With PET-OMat-S (machine-learned potential), we obtain for CoPd5 (P-62m) (+1.5% biaxial strain in the (10-10) plane) (remark: without LO-TO splitting) a highest phonon wavenumber at q = 0 (without LO–TO splitting) of 202 cm⁻¹.
Calculations on Cd4SnSSe4 (R3m) (on the lattice of Pb4SnSSe4) with PET-MAD-S 1.6 (machine-learned potential) (remark: without LO-TO splitting) yield a highest phonon wavenumber at q = 0 (without LO–TO splitting) of 215 cm⁻¹.
With PBEsol, we obtain for cubic BaSi2 (-2.4% biaxial strain in the (001) plane) (remark: without LO-TO splitting) a highest phonon wavenumber at q = 0 (without LO–TO splitting) of 390 cm⁻¹. In experiments on BaSi2 (orthorhombic, Pnma), the highest zone-centre phonon is 486 cm⁻¹ (film, Raman microscopy).
Calculations on TaRhPt2 (P4/mmm) with PBEsol (remark: without LO-TO splitting) yield a highest phonon wavenumber at q = 0 (without LO–TO splitting) of 201 cm⁻¹.
Calculations on L12 Pt3In (Pm-3m) (+3.6% uniaxial strain along [001]) with HSE06 (remark: without LO-TO splitting) yield a highest phonon wavenumber at q = 0 (without LO–TO splitting) of 183 cm⁻¹.
Calculations on Co2MnAl (P4/mmm) with PBEsol (remark: without LO-TO splitting) yield a highest phonon wavenumber at q = 0 (without LO–TO splitting) of 381 cm⁻¹.
With GFN1-xTB (tight binding), we obtain for Bi3GaSe6 (R3m) (on the lattice of Bi3InSe6) (remark: without LO-TO splitting) a highest phonon wavenumber at q = 0 (without LO–TO splitting) of 235 cm⁻¹.
With PBEsol, we obtain for BaPdTe (F-43m) (on the lattice of CaPdTe) (remark: without LO-TO splitting) a highest phonon wavenumber at q = 0 (without LO–TO splitting) of 178 cm⁻¹.